Computed values

With HSE06 hybrid DFT, we obtain for monoclinic SnSe₃ (P2₁/m) a calculated E_gap of 0.3 eV.
Calculations on hexagonal CdThMo₃O₁₂ (P6₃/m) with HSE06 hybrid DFT yield a calculated E_gap of 5.3 eV.
Calculations on rhombohedral Co₂₄OS₃₂ (R3̄m) (spin-restricted) with r2SCAN meta-GGA yield a calculated E_gap of 0.0 eV.
With HSE06 hybrid DFT, we obtain for tetragonal Li₂Zr₆BCl₁₅ (I4/mmm) a calculated E_gap of 1.7 eV.
In the lab, ZnCN2 (I-42d) shows a band gap of 4.32 eV (indirect gap). With GW (G0W0@r²SCAN), we obtain for tetragonal zinc cyanamide (I4̄2d) (start: r²SCAN) a calculated E_gap of 5.6 eV.
Calculations on triclinic AuIn₃O₆ (P1̄) with r2SCAN meta-GGA yield a calculated E_gap of 1.6 eV.
With DD-RSH-CAM with spin-orbit coupling, we obtain for orthorhombic InSbS₃ (Cmc2₁) a calculated E_gap of 1.1 eV.
With HSE06 hybrid DFT, we obtain for LiVN2 (Pna21) a calculated E_gap of 2.3 eV.
With HSE06 hybrid DFT, we obtain for orthorhombic K₂MnF₈ (Pnma) a calculated E_gap of 2.0 eV.
Measurements on SiO2 (amorphous, fused silica) find a band gap of 9.0 eV (298 K). Calculations on β-cristobalite silicon dioxide (Fd3̄m) with HSE06 hybrid DFT yield a calculated E_gap of 7.2 eV.
In the lab, BaCu2Se2 (Pnma) shows a band gap of 1.63 eV (diffuse reflectance). With HSE06+D3, we obtain for orthorhombic BaCu₂Se₂ a calculated E_gap of 1.7 eV.
When LiCu3TiSe4 (P-43m) is measured, the band gap is 1.86 eV (powder, diffuse reflectance). Calculations on cubic LiCu₃TiSe₄ (P4̄3m) with HSE06 hybrid DFT yield a calculated E_gap of 2.2 eV.